Band gap: calculated and measured

spinel ZnRh2O4
- calculated, DFT (PBEsol): 0.85 eV
- calculated, HSE06 hybrid DFT: 2.90 eV
- calculated, r2SCAN+rVV10: 1.38 eV
- calculated, DD-r2SCANH with spin-orbit coupling: 2.82 eV
- calculated, DFT (PBE): 0.86 eV
- calculated, r2SCAN meta-GGA: 1.37 eV
- calculated, DFT-LDA: 0.80 eV
- calculated, LDA (VWN): 0.72 eV
- lab: 2.1 eV (normal spinel, approximate value, ligand-field gap)
- lab: 2.2 eV (spinel, approximate)

Sr2ZnMoO6 (I4/m)
- calculated, DFT-LDA: 2.15 eV
- calculated, WC: 2.33 eV
- calculated, DFT (PBE): 2.27 eV
- calculated, HSE06 hybrid DFT: 3.65 eV
- calculated, DFT (PBEsol): 2.19 eV
- calculated, GW (G0W0 from r2SCAN): 3.98 eV
- calculated, r2SCAN meta-GGA: 2.51 eV
- calculated, r2SCAN+D3(BJ): 2.49 eV
- lab: 2.7 eV (powder, diffuse reflectance)

chalcopyrite CuFeS2
- calculated, DFT (PBEsol): 0.00 eV
- calculated, G0W0 from HSE06 with spin-orbit coupling, on the r2SCAN structure: 1.22 eV
- calculated, mBJ: 0.69 eV
- calculated, DFT-LDA: 0.00 eV
- calculated, GLLB-SC, on the r2SCAN structure: 1.79 eV
- calculated, PBE0: 2.30 eV
- calculated, DFT (PBE): 0.00 eV
- calculated, HSE06 hybrid DFT: 1.58 eV
- lab: 0.53 eV

T′-Sm2CuO4 (I4/mmm)
- calculated, DFT (PBEsol): 0.00 eV
- calculated, WC: 0.00 eV
- lab: 1.2 eV (optical gap)

LuRh2 Laves phase
- calculated, DFT (PBE): 0.00 eV
- calculated, r2SCAN meta-GGA: 0.00 eV
- calculated, DFT-LDA: 0.00 eV
- calculated, r2SCAN+rVV10: 0.00 eV
- calculated, DFT (PBEsol): 0.00 eV
- lab: 0 eV (Laves, a metal, no gap)

Te3Cl2 (P21/c)
- calculated, PBE+D3(BJ): 1.23 eV
- calculated, G0W0 with spin-orbit coupling: 2.01 eV
- calculated, HSE06@PBE: 1.86 eV
- calculated, GLLB-SC: 2.16 eV
- calculated, optB88-vdW: 1.30 eV
- calculated, DFT-LDA: 1.25 eV
- calculated, r2SCAN+D4: 0.97 eV
- calculated, HSE06 hybrid DFT: 1.91 eV
- lab: 1.3 eV (optical gap, powder, diffuse reflectance)
- lab: 1.52 eV
- lab: 1.35 eV (single crystal, electrical conductivity vs temperature)

RbSrFe4As4 (P4/mmm)
- calculated, r2SCAN meta-GGA: 0.00 eV
- lab: 0 eV (1144, a metal, no gap)

PbSb2O6-type SrSb2O6 (P-31m)
- calculated, DFT (PBE): 2.78 eV
- calculated, DFT (PBEsol): 2.91 eV
- calculated, r2SCANh: 4.73 eV
- calculated, mBJ: 4.79 eV
- calculated, LAK: 3.75 eV
- calculated, r2SCAN+rVV10: 3.73 eV
- calculated, r2SCAN meta-GGA: 3.73 eV
- calculated, DFT-LDA: 2.85 eV
- lab: 5.0 eV (powder, optical)

rhombohedral Bi2Se3 (R-3m)
- calculated, r2SCAN meta-GGA: 0.41 eV
- calculated, sX-LDA: 0.63 eV
- calculated, DFT-LDA: 0.20 eV
- calculated, DFT (PBE): 0.16 eV
- calculated, HSE06 hybrid DFT: 0.69 eV
- calculated, GW (G0W0 from PBE): 0.40 eV
- calculated, GW (G0W0 from PBEsol): 0.41 eV
- calculated, DFT (PBEsol): 0.15 eV
- lab: 0.2 eV (trigonal layered, optical measurement)
- lab: 0.28 eV (tetradymite type)
- lab: 0.3 eV (298 K)
- lab: 0.27 eV (tetradymite, 298 K)

MnP-type WP (Pnma)
- calculated, MS1: 0.00 eV
- calculated, HSE06 hybrid DFT: 0.00 eV
- calculated, r2SCAN meta-GGA: 0.00 eV
- calculated, LAK: 0.00 eV
- calculated, MS0: 0.00 eV
- calculated, DFT-LDA: 0.00 eV
- calculated, DFT (PBE): 0.00 eV
- calculated, DFT (PBEsol): 0.00 eV
- lab: 0 eV (a metal, no gap)

YRu4B4 (I41/acd)
- calculated, r2SCAN meta-GGA: 0.00 eV
- lab: 0 eV (tI72 (B4LuRu4 type), a metal, no gap)

IrGe (Pnma)
- calculated, HSE06 hybrid DFT: 0.00 eV
- calculated, DFT-LDA: 0.00 eV
- calculated, HSEsol: 0.00 eV
- calculated, SOGGA: 0.00 eV
- calculated, DFT (PBE): 0.00 eV
- calculated, r2SCAN meta-GGA: 0.00 eV
- calculated, vdW-DF-cx: 0.00 eV
- calculated, BEEF-vdW: 0.00 eV
- lab: 0 eV (B13, MnP type, a metal, no gap)